{"formula": "Au₂Pt₃Fe", "sg": "C2/m, No. 12", "xc": "SevenNet-l3i5 (machine-learned potential)", "heat of formation [eV atom⁻¹]": 0.03}
{"formula": "Ni₄MnSi₄Ge₂", "sg": "C2, No. 5", "xc": "r2SCAN+rVV10", "remark": "doubtful: it includes the strain energy of another functional's geometry", "heat of formation [eV atom⁻¹]": -0.19}
{"formula": "Al₆Cu₃Ni₂Pt", "sg": "I4mm, No. 107", "xc": "PET-OMat-S (machine-learned potential)", "heat of formation [eV atom⁻¹]": -0.48}
{"formula": "AlTiZrSc", "sg": "P4/nmm, No. 129", "xc": "r2SCAN+SOC", "heat of formation [eV atom⁻¹]": -0.25}
{"formula": "GaZnNi", "sg": "P4₂/mmc, No. 131", "xc": "HSE06 hybrid DFT", "heat of formation [eV atom⁻¹]": -0.30}
{"formula": "andalusite (Al₂SiO₅)", "lab value": "formation enthalpy = -2592 kJ/mol (298 K, NIST-JANAF thermochemical tables)", "xc": "DFT (PBEsol)", "heat of formation [eV atom⁻¹]": -3.01}
{"formula": "Mg4RhNi", "sg": "P4/mmm", "xc": "r2SCAN meta-GGA", "heat of formation [eV atom⁻¹]": -0.25}
{"formula": "germanium monoselenide (GeSe)", "sg": "Imm2, No. 44", "lab value": "GeSe (Pnma): formation enthalpy = -50.3 kJ/mol (298.15 K, fluorine combustion calorimetry)", "xc": "optB88-vdW", "remark": "doubtful: it includes the strain energy of another functional's geometry", "heat of formation [eV atom⁻¹]": -0.22}
{"formula": "AgCuO2", "sg": "P21/c", "xc": "MACE-MPA-0 (machine-learned potential)", "heat of formation [eV atom⁻¹]": -0.46}
{"formula": "Sn₄AuNi₂", "sg": "R3̄m, No. 166", "xc": "BEEF-vdW", "remark": "doubtful: it includes the strain energy of another functional's geometry", "heat of formation [eV atom⁻¹]": -0.16}
{"formula": "V₃C₂", "sg": "R3̄c, No. 167", "xc": "rMS-RPBEl", "remark": "doubtful: it includes the strain energy of another functional's geometry", "heat of formation [eV atom⁻¹]": -0.52}
{"formula": "ScZrTiNbC4", "sg": "Imma", "xc": "PET-OMAD-S (machine-learned potential)", "heat of formation [eV atom⁻¹]": -0.74}
{"formula": "Hf₃Ca₂O₈", "sg": "C2/m, No. 12", "xc": "HSE06 hybrid DFT", "remark": "doubtful: it includes the strain energy of another functional's geometry", "heat of formation [eV atom⁻¹]": -3.56}
{"formula": "Ni₉TiZrY", "sg": "R3m, No. 160", "xc": "DFT-LDA", "remark": "doubtful: it includes the strain energy of another functional's geometry", "heat of formation [eV atom⁻¹]": -0.42}
{"formula": "MoReS4", "sg": "Cm", "xc": "rVV10", "heat of formation [eV atom⁻¹]": -0.70}
{"formula": "CuScGe", "sg": "P6̄2m, No. 189", "xc": "DFT (PBEsol)", "heat of formation [eV atom⁻¹]": -0.72}
{"formula": "Sn₂Pb₅S₇", "sg": "P1̄, No. 2", "xc": "PET-OMat-S (machine-learned potential)", "heat of formation [eV atom⁻¹]": -0.51}
{"formula": "AlInCu₂Te₄", "sg": "I4̄2m, No. 121", "xc": "r2SCAN+SOC", "remark": "doubtful: it includes the strain energy of another functional's geometry", "heat of formation [eV atom⁻¹]": -0.38}
{"formula": "Pd₂SrSb", "sg": "Pnma, No. 62", "xc": "DFT (PBEsol)", "heat of formation [eV atom⁻¹]": -0.78}
{"formula": "AlFe₂", "sg": "I4/mmm, No. 139", "xc": "HSE06 hybrid DFT", "remark": "doubtful: it includes the strain energy of another functional's geometry", "heat of formation [eV atom⁻¹]": -0.18}
{"formula": "CoVAs", "sg": "Pnma, No. 62", "xc": "DFT (PBEsol)", "heat of formation [eV atom⁻¹]": -0.49}
{"formula": "Zr₂Ge", "sg": "P6̄2m, No. 189", "xc": "SOGGA", "remark": "doubtful: it includes the strain energy of another functional's geometry", "heat of formation [eV atom⁻¹]": -0.80}
{"formula": "MoTiSe₄", "sg": "Cm, No. 8", "xc": "HSE06+D3(BJ)", "remark": "doubtful: it includes the strain energy of another functional's geometry", "heat of formation [eV atom⁻¹]": -0.85}
{"formula": "Nb₂PdTeSe₅", "sg": "Cm, No. 8", "xc": "HSE06 hybrid DFT", "remark": "doubtful: it includes the strain energy of another functional's geometry", "heat of formation [eV atom⁻¹]": -0.79}
{"formula": "V₂NbTaPbO₁₁", "sg": "R3m, No. 160", "xc": "OFR2", "heat of formation [eV atom⁻¹]": -2.49}
{"formula": "AlMg₂NaSeS₃", "sg": "Cm, No. 8", "xc": "DFT (PBEsol)", "heat of formation [eV atom⁻¹]": -1.25}
{"formula": "BiNi₂S", "sg": "Pmma, No. 51", "xc": "DFT-LDA", "remark": "doubtful: it includes the strain energy of another functional's geometry", "heat of formation [eV atom⁻¹]": -0.29}
{"formula": "Hf5ZrAl2C2", "sg": "Amm2", "xc": "r2SCAN meta-GGA", "heat of formation [eV atom⁻¹]": -0.71}
{"formula": "InAu₂Mg₃", "sg": "P4/mmm, No. 123", "xc": "HSE06 hybrid DFT", "remark": "doubtful: it includes the strain energy of another functional's geometry", "heat of formation [eV atom⁻¹]": -0.44}
{"formula": "lead pyrotantalate (Pb₂Ta₂O₇)", "sg": "C2/m, No. 12", "xc": "HSE06 hybrid DFT", "heat of formation [eV atom⁻¹]": -2.28}
{"formula": "Al₉NbTi₂", "sg": "Immm, No. 71", "xc": "PET-MAD-S 1.6 (machine-learned potential)", "heat of formation [eV atom⁻¹]": -0.45}
{"formula": "NbZrHfS₆", "sg": "P312, No. 149", "case": "nanosheet, layer count 1", "xc": "vdW-DF-cx", "remark": "doubtful: it includes the strain energy of another functional's geometry", "heat of formation [eV atom⁻¹]": -1.48}